DFT results

r²SCAN predicts that CaIr<sub>2</sub>In<sub>2</sub> [I4/mmm] (uniaxial strain ∥ [001]: +1%) has a lattice parameter a of 4.399 angstrom, a length of lattice vector c of 11.24 angstrom, a mass density of 9.989 g/cm^3, a mean nearest-neighbour distance of 2.724 angstrom, a minimum distance from Ir to its nearest neighbors of 2.421 angstrom and a distance from iridium to the furthest atom in its first coordination sphere of 2.719 angstrom.

HSE predicts that K<sub>2</sub>LiGaF<sub>6</sub> [Fm-3m] has a lattice parameter a of 8.006 angstrom, a mass density of 3.480 g/cm^3, a mean nearest-neighbour distance of 2.112 angstrom, a minimum distance from Li to its nearest neighbors of 2.095 angstrom and a distance from lithium to the furthest atom in its first coordination sphere of 2.095 angstrom. In the lab, it shows a = 7.97 Å (powder X-ray diffraction).

HSE gives zinc-blende beryllium selenide a lattice parameter a of 5.143 angstrom, a mass density of 4.295 g/cm^3, a mean nearest-neighbour distance of 2.227 angstrom, a minimum distance from Be to its nearest neighbors of 2.227 angstrom and a distance from beryllium to the furthest atom in its first coordination sphere of 2.227 angstrom. Experiment gives it a = 5.139 Å (sphalerite, 298 K) and a density of 4.315 g/cm³ (sphalerite).

r²SCAN+D3(BJ) gives HfZr2STe5 [Cm] (-0.5% biaxial strain in the (001) plane) a lattice parameter a of 14.95 angstrom, a length of lattice vector b of 3.890 angstrom, a length of lattice vector c of 9.614 angstrom, a mass density of 6.435 g/cm^3, a mean nearest-neighbour distance of 2.768 angstrom and a minimum distance from Te to its nearest neighbors of 2.865 angstrom.

HSE gives Ta<sub>4</sub>Ru<sub>2</sub>NiPdSn<sub>4</sub> [I-4] a lattice parameter a of 6.112 angstrom, a length of lattice vector c of 12.21 angstrom, a mass density of 11.39 g/cm^3 and a mean nearest-neighbour distance of 2.604 angstrom.

r²SCAN gives Y<sub>2</sub>Hf<sub>3</sub>TiRh<sub>6</sub> [I4mm] a lattice parameter a of 4.524 angstrom, a length of lattice vector c of 20.90 angstrom, a mass density of 10.70 g/cm^3 and a mean nearest-neighbour distance of 2.764 angstrom.

r²SCAN gives KCo<sub>2</sub>S<sub>2</sub> [I4/mmm] a lattice parameter a of 3.672 angstrom, a length of lattice vector c of 13.69 angstrom, a mass density of 3.979 g/cm^3 and a mean nearest-neighbour distance of 2.517 angstrom. Experiment gives KCo2S2 (I4/mmm) a = 3.729 Å (powder, Rietveld refinement).

r²SCAN+D3(BJ) predicts that WMoSSe<sub>3</sub> [Pm] (uniaxial strain ∥ [010]: +1.6%) has a lattice parameter a of 5.637 angstrom, a length of lattice vector b of 3.320 angstrom, a length of lattice vector c of 12.87 angstrom, a mass density of 7.569 g/cm^3, a mean nearest-neighbour distance of 2.464 angstrom and a minimum distance from Mo to its nearest neighbors of 2.406 angstrom.

rev-vdW-DF2 gives CrAs<sub>2</sub>Se<sub>6</sub> [R3] (+1.6% (0001) biaxial strain) a lattice parameter a of 6.461 angstrom, a length of lattice vector c of 19.78 angstrom, a mass density of 4.707 g/cm^3, a mean nearest-neighbour distance of 2.424 angstrom, a minimum distance from As to its nearest neighbors of 2.408 angstrom and a distance from arsenic to the furthest atom in its first coordination sphere of 2.428 angstrom.

r²SCAN gives Rb<sub>2</sub>KAg<sub>3</sub>Sb<sub>2</sub> [R-3m] (+1% (10-10) biaxial strain) a lattice parameter a of 6.321 angstrom, a length of lattice vector c of 23.14 angstrom, a mass density of 4.786 g/cm^3, a mean nearest-neighbour distance of 3.117 angstrom, a minimum distance from Rb to its nearest neighbors of 3.654 angstrom and a distance from rubidium to the furthest atom in its first coordination sphere of 4.110 angstrom.

r²SCAN gives Ba<sub>2</sub>IrNiZn<sub>6</sub> [R-3m] (uniaxial strain ∥ [1-100]: -1%) a lattice parameter a of 6.627 angstrom, a length of lattice vector c of 16.85 angstrom, a mass density of 7.090 g/cm^3, a mean nearest-neighbour distance of 2.565 angstrom, a minimum distance from Ni to its nearest neighbors of 2.355 angstrom and a distance from nickel to the furthest atom in its first coordination sphere of 2.357 angstrom.

GGA-PBEsol predicts that AgAu<sub>5</sub>Cu [Imm2] has a lattice parameter a of 2.875 angstrom, a length of lattice vector b of 3.908 angstrom, a length of lattice vector c of 20.23 angstrom, a mass density of 16.90 g/cm^3 and a mean nearest-neighbour distance of 2.784 angstrom.

rev-vdW-DF2 predicts that TiPtO<sub>4</sub> [Imm2] has a lattice parameter a of 6.486 angstrom, a length of lattice vector b of 6.523 angstrom, a length of lattice vector c of 12.30 angstrom, a mass density of 7.838 g/cm^3, a mean nearest-neighbour distance of 1.964 angstrom and a minimum pair distance r<sub>min</sub> around Pt sites of 1.997 angstrom.

r²SCAN gives InAl2B2Sb4As [Imm2] a lattice parameter a of 4.061 angstrom, a length of lattice vector b of 20.74 angstrom, a length of lattice vector c of 5.769 angstrom, a mass density of 5.142 g/cm^3 and a mean nearest-neighbour distance of 2.374 angstrom.

r²SCAN gives Ni3Ir4 [I4/mmm] a lattice parameter a of 2.697 angstrom, a length of lattice vector c of 24.54 angstrom, a mass density of 17.59 g/cm^3 and a mean nearest-neighbour distance of 2.545 angstrom.

r²SCAN gives MoFe2B4 [Immm] (+2% biaxial strain in the (001) plane) a lattice parameter a of 3.064 angstrom, a length of lattice vector b of 3.105 angstrom, a mass density of 6.977 g/cm^3, a mean nearest-neighbour distance of 1.960 angstrom, a minimum distance from Mo to its nearest neighbors of 2.363 angstrom and a distance from molybdenum to the furthest atom in its first coordination sphere of 2.441 angstrom. Measurements on MoFe2B4 (Immm) find a = 2.987, b = 3.097, c = 12.75 Å (single crystal, 293 K, single-crystal X-ray diffraction, on the paper's own axes).

r²SCAN gives Ti<sub>3</sub>Ru<sub>2</sub>Cu [P4/mmm] a lattice parameter a of 3.067 angstrom, a length of lattice vector c of 9.197 angstrom, a mass density of 7.854 g/cm^3 and a mean nearest-neighbour distance of 2.649 angstrom.

r²SCAN predicts that SrMoS<sub>3</sub> [Pm-3m] has a lattice parameter a of 4.753 angstrom, a mass density of 4.327 g/cm^3, a mean nearest-neighbour distance of 2.573 angstrom, a minimum distance from Mo to its nearest neighbors of 2.376 angstrom and a distance from molybdenum to the furthest atom in its first coordination sphere of 2.376 angstrom.

HSE gives KAlSe<sub>2</sub> [I4/mcm] (-2.4% (001) biaxial strain) a lattice parameter a of 7.925 angstrom, a length of lattice vector c of 6.468 angstrom, a mass density of 3.663 g/cm^3, a mean nearest-neighbour distance of 2.617 angstrom, a minimum distance from K to its nearest neighbors of 3.234 angstrom and a distance from potassium to the furthest atom in its first coordination sphere of 3.390 angstrom.

r²SCAN predicts that YHf<sub>2</sub>Al<sub>4</sub> [I4/mmm] has a lattice parameter a of 6.989 angstrom, a length of lattice vector c of 5.750 angstrom, a mass density of 6.548 g/cm^3, a mean nearest-neighbour distance of 2.797 angstrom, a minimum distance from Y to its nearest neighbors of 3.034 angstrom and a distance from yttrium to the furthest atom in its first coordination sphere of 3.034 angstrom.

r²SCAN gives SrLaGa8 [C2/m] a lattice parameter a of 11.28 angstrom, a length of lattice vector b of 4.462 angstrom, a length of lattice vector c of 8.933 angstrom, a mass density of 6.306 g/cm^3, a mean nearest-neighbour distance of 2.711 angstrom and a conventional unit cell angle β of 113.3 deg.

r²SCAN predicts that LaGaBi2 [P6/mmm] has a lattice parameter a of 13.69 angstrom, a length of lattice vector c of 4.388 angstrom, a mass density of 8.769 g/cm^3 and a mean nearest-neighbour distance of 3.019 angstrom. Experimentally, LaGaBi2 (P6/mmm) has a = 13.548, c = 4.394 Å (295 K, diffraction).

GGA-PBEsol predicts that Rb2UBr6 [Fm-3m] has a lattice parameter a of 10.85 angstrom, a mass density of 4.622 g/cm^3, a mean nearest-neighbour distance of 2.987 angstrom, a minimum distance from Rb to its nearest neighbors of 3.836 angstrom and a distance from rubidium to the furthest atom in its first coordination sphere of 3.836 angstrom.

r²SCAN predicts that Ba6MgPbO2 [Fm-3m] has a lattice parameter a of 11.07 angstrom, a mass density of 5.323 g/cm^3, a mean nearest-neighbour distance of 2.997 angstrom, a minimum distance from Ba to its nearest neighbors of 2.768 angstrom and a distance from barium to the furthest atom in its first coordination sphere of 2.768 angstrom.